First-principles data

- rhombohedral NbNaO₃ in No. 160, +0.8% biaxial strain parallel to (0001): MACE-MPA-0 (machine-learned potential) cell volume per atom 13.2 Å3/atom [expt.: unstrained NbNaO3 (Pbcm): volume = 11.89 Å³/atom (diffraction)]
- tetragonal Ti₂ZrPb₃O₉ in No. 99, -2% biaxial strain parallel to (001): SevenNet-l3i5 (machine-learned potential) (remark: doubtful: it relaxed to a cell whose proportions differ from the given one's by over 8%) cell volume per atom 14.6 Å3/atom
- tetragonal MoWS₆ in No. 99: DFT-PBEsol (remark: doubtful: it relaxed to a cell whose proportions differ from the given one's by over 8%) cell volume per atom 28.9 Å3/atom
- Mg4Se3S in Pm-3m: SevenNet-l3i5+D3(BJ) (machine-learned potential) cell volume per atom 19.3 Å3/atom
- rhombohedral TiHfO₄ in No. 166: PET-OMat-S (machine-learned potential) cell volume per atom 10.2 Å3/atom
- hexagonal NbNaS₂ in No. 194: PET-MAD-S 1.6 (machine-learned potential) cell volume per atom 17.9 Å3/atom [expt.: volume = 17.81 Å³/atom (diffraction)]
- orthorhombic SnHf₃O₈ in No. 65: DFT-r2SCAN cell volume per atom 10.7 Å3/atom
- HfZr2Se6 in Immm: PET-MAD-S 1.6 (machine-learned potential) cell volume per atom 23.2 Å3/atom
- tetragonal Bi₂OTe₂ in No. 129: rev-vdW-DF2 cell volume per atom 28.4 Å3/atom
- orthorhombic AlGaInP₃ in No. 44, +1.5% biaxial strain parallel to (001): DFT-PBE cell volume per atom 22.9 Å3/atom
- monoclinic CoLi₂GeO₄ in No. 10, uniaxial strain ε = +2% along [010]: PET-OMat-S (machine-learned potential) cell volume per atom 9.2 Å3/atom
- trigonal Nb₂GeO₆ in No. 164: SevenNet-0 (machine-learned potential) cell volume per atom 11.1 Å3/atom